DFT results

optB88-vdW gives the lead molybdenum fluoride PbMoF6 (R-3m, #166) (on the lattice of BaMoF6) a net magnetization of 0.25 μB per atom. DFT-PBEsol predicts that roquesite (CuInS2) has a bulk modulus K of 76 GPa. Experimentally, it has a bulk modulus of 75 GPa. DFT-HSE06 predicts that Ga2GeTe (I-42d) (+3% biaxial strain in the (001) plane, other dimensions held) has a calculated electronic band gap of 0.53 eV. DFT-r2SCAN predicts that CaZn3Al intermetallic (I4mm, #107) has an average volume per atom of 19.1 Å³/atom. DFT-r2SCAN predicts that the rubidium sodium hydride RbNa2H3 (Immm, #71) has a lowest optical-branch frequency at the BZ center (negative for an imaginary mode) of 76.02 cm^-1, a relative permittivity εr (electronic contribution, averaged over directions) of 2.761 and a zero-frequency electronic refractive index (directional average) of 1.662. r2SCAN+SOC gives InGa3Sb2As2 (Pm, #6) an enthalpy of mixing ΔH_mix from the Pm end members InGa3Sb4 and InGa3As4 of 29.09 meV atom⁻¹. DFT (LDA) gives the magnesium cadmium selenide MgCdSe2 (P-4m2, #115) a calculated Eg (direct) of 1.309 eV. SevenNet-l3i5 (machine-learned potential) gives SnGeSi (P3m1) an average volume per atom of 26.0 Å³/atom.